Simulation summary

Mg₂AsI (#156) (-0.75% biaxial strain in the (0001) plane, indexed on the ordered cell) was studied in PBEsol, where its lattice constant a equals 4.390 Å and its lattice parameter c equals 7.413 Å.

Within PBE, a Ge_Al center in AlGaMgO₄ (#160) (on 1 of 4 sublattice sites) is found to have a lattice constant a of 3.208 Å, a lattice parameter c of 25.61 Å, a ⟨d⟩ from the doped site to its 6 NNs of 2.186 Å and a per-atom volume change ΔV/V0 of 2.264 %.

Mn2HgS3 (Imm2) was studied in PBE, where its lattice constant a equals 4.074 Å, its unit-cell edge length b equals 12.16 Å, its lattice parameter c equals 5.737 Å, its mass density equals 4.753 g cm⁻³, its average distance from each atom to its closest neighbor equals 2.453 Å and its separation of the closest pair of atoms equals 2.417 Å.

Within LDA, NaLiNb2O6 (R3) is found to have a lattice constant a of 5.272 Å and a lattice parameter c of 13.68 Å.

CsLaSi₄ (#20) was studied in PBEsol, where its lattice constant a equals 9.245 Å, its unit-cell edge length b equals 9.623 Å and its lattice parameter c equals 6.431 Å.

W substituting for Na in NaFeAs (P4/nmm) (1 in 8) was studied in PBE, where its lattice constant a equals 3.907 Å, its lattice parameter c equals 7.055 Å, its ⟨d⟩ from the doped site to its 9 NNs equals 2.625 Å and its per-atom volume change ΔV/V0 equals -1.302 %.

germanium diselenide (GeSe₂) (#164) was studied in rev-vdW-DF2, where its lattice constant a equals 3.625 Å and its lattice parameter c equals 6.050 Å.

Within r2SCAN+D3(BJ), hafnium pentatelluride (HfTe₅) (#63) is found to have a lattice constant a of 3.996 Å, a unit-cell edge length b of 14.71 Å and a lattice parameter c of 13.69 Å. Measurements on HfTe5 (Cmcm) find a = 3.974, b = 14.492, c = 13.73 Å (diffraction, on the paper's own axes).